Computed values

r²SCAN run on Ti3O (P312, no. 149) finished: calculated VBM–CBM gap = 0.0 eV
r2SCAN+rVV10 run on Y4TeS2 (Cmcm, no. 63) finished: E_f = -1.7 eV/atom
r²SCAN run on hexagonal YPdAl (P-62m) finished: atomic volume = 20 Å³/atom
r²SCAN run on Pd2Tl (Pnma, no. 62), (2 1 0) slab (remark: on (210), O next to Pd and Tl, H to Pd) finished: final-state energy for H2O dissociation onto adjacent sites (r2SCAN) = 0.04 eV
HSE run on CuIn5S8 (F-43m) finished: calculated Eg (direct) = 1.23 eV, calculated band gap including spin-orbit coupling = 1.14 eV; vs experimental value: CuIn5S8 (alloy, Fd-3m): smallest direct gap 1.62 eV (300 K, photoresponse edge of a surface barrier), band gap 1.28 eV (300 K, photoresponse edge of a surface barrier)
r²SCAN run on GaAl3N4 (Pm, no. 6) (remark: no self-trapped carrier was found) finished: self-trapping energy EST of a hole = 0.00 eV
Boltzmann transport with scattering in proportion to the density of states (r2SCAN's bands fitted to HSE06's, with spin-orbit coupling) run on Ag3AsSe4 (I-42m, no. 121), temperature: 300, bands: hse06, doping: 20 finished: thermoelectric power for 10²⁰ electrons/cm³ at 300 K assuming a relaxation time inversely proportional to the density of states = 62 μV K⁻¹, p-type Seebeck coefficient S (10²⁰ cm⁻³, 300 K, DOS-proportional scattering) = 88 μV K⁻¹
r²SCAN run on HfZr4TiSi4 (P4/m), (121) surface finished: E_vac − EF = 3.8 eV
r2SCAN+rVV10 run on NiAl2S4 (P-3m1, no. 164) finished: magnetic moment = 0.0 Bohr magnetons per atom
r2SCAN+U run on double perovskite Tb2NiMnO6, (0 1 0) slab finished: surface formation energy = 1.6 J/m2
r²SCAN run on olivine-type LiScGeO4 finished: hole polaron level above the VBM = 2.08 eV, self-trapping energy EST of a hole = 0.774 eV
RPBE run on In7AlSb8 (F-43m, no. 216), (1 1 0) slab (remark: on the In3AlSb4 side of (110), nearest to Al, at a higher saddle than the lowest, with the bond at 1.35 Å) finished: transition-state energy ETS for dissociative adsorption of CO2 with the RPBE functional = 1.98 eV
the study of a defect (r2SCAN, against HSE06's band edges) run on CdZnGe2P4 (I-4, no. 82), Br(i) center finished: defect formation energy at mid-gap under the most favorable growth conditions = 3.92 eV, ΔEf of the interstitial (EF at mid-gap, μ of the pure element) = 2.62 eV
r²SCAN run on CdZnSi2As4 (I-4, no. 82), V(Si)^× center, Si-rich chemical potentials finished: energy of formation = 2.2 eV
r2SCAN+rVV10 run on Tl2BeGeTe4 (I-42m, no. 121) finished: atomic volume = 29 Å³/atom
r²SCAN run on CdSe2O5 (C2/c, no. 15) finished: E_f = -1.0 eV/atom; vs experimental value: CdSe2O5 (phase not stated): formation enthalpy -828 kJ/mol (298 K)
r2SCAN+rVV10 run on NaTl3Se4 (P4/mcc, no. 124), (2 1 0) slab (remark: perhaps lowered by a distortion) finished: surface formation energy = 0.4 J/m2
the study of a defect (r2SCAN+rVV10, against HSE06's band edges) run on La3Cu3Bi4 (I-43d, no. 220), Ga(i) center finished: defect formation energy at mid-gap under the most favorable growth conditions = 3.26 eV, ΔEf of the interstitial (EF at mid-gap, μ of the pure element) = 2.77 eV
HSE run on Na3ErBr6 (P21/c, no. 14) (remark: 4f levels left out) finished: calculated VBM–CBM gap = 5.6 eV
the study of a defect (r2SCAN, against HSE06's band edges) run on Ga2SnTe (I-42d, no. 122), Zn(Ga) center finished: defect formation energy at mid-gap under the most favorable growth conditions = 0.53 eV
r²SCAN run on Zr3TaFe8 (P3m1, no. 156) finished: largest local moment = 2.63 Bohr magnetons, net magnetization = 1.01 T, absolute spin polarisation at the Fermi level = 15 %, energy by which FM order is favored over the best competing order = 45 meV per magnetic atom
the study of adsorption in HSE06 (starting from r2SCAN's structures) run on Cs4Mn3Cl10 (I4/mmm, no. 139), (0 0 1) slab finished: adsorption energy E_ads of CO calculated with the HSE06 hybrid functional = -0.05 eV
r2SCANh run on Mg32GeC15 (Im-3m, no. 229) finished: atomic volume = 14 Å³/atom
r2SCAN+rVV10 run on Hg3Cd8MoTe12 (P1, no. 1), (0 1 1) slab (remark: perhaps lowered by a distortion) finished: surface formation energy = 0.4 J/m2